DFT results

When AgCuCdSiSe4 (space group I-4) (+2.4% uniaxial strain along [110]) is calculated with HSE06, the lattice constant c is 11.25 Å, the density is 5.338 g/cm³, the mean distance to the nearest neighbour is 2.408 Å, the shortest distance from Cu to its first shell of neighbours is 2.445 Å, the longest distance from Cu to its first shell of neighbours is 2.446 Å and the mean transverse strain is -0.821 %.

When Cu3PSe4 (space group P-43m) (+0.5% biaxial strain in the (001) plane) is calculated with GGA-PBEsol, the density of states within about 0.2 eV of the Fermi level is 0.334 states/eV per atom, the energy relative to the unstrained cell is 0.230 meV/atom and the mean in-plane stress, positive in tension is 0.345 GPa.

When PdGa5 (space group P-62m) is calculated with HSE03, the volume is 17 Å³/atom. As measured, PdGa5 (I4/mcm) has a volume of 17.33 Å³/atom (diffraction).

When Li6Ag2B (space group Fm-3m) is calculated with PET-MAD-S 1.6 (machine-learned potential) (remark: without LO-TO splitting), the highest zone-center phonon is 578 cm-1.